pyrite-type RuSe₂; PBE+D3(BJ); heat of formation: -0.48 eV/atom [experiment: formation enthalpy -162.1 kJ/mol, or -0.5599 eV/atom (298.15 K, static decomposition pressures)]
W₃MoS₂Se₆ (Pm); DFT (LDA) (remark: doubtful: it includes the strain energy of another functional's geometry); heat of formation: -0.73 eV/atom